First-principles data

With HISS+SOC, we obtain for the (100) surface of Cs2HgClBr3 (Immm) (10.9 Å film) a conduction band minimum below the vacuum level of 3.45 eV.
Calculations on a Sb substitutional on Zr in m-ZrO2 (substituted fraction x = 1/16) with hybrid DFT (HSE06) yield a calculated largest gap near EF of 2.400 eV, a calculated E_LUMO − E_HOMO of 1.218 eV, a net spin magnetization integrated over the cell of 1 μB and a highest spin moment of any atom of 0.200 μB. In experiments on undoped ZrO2 (P21/c), the band gap is 5.5 eV.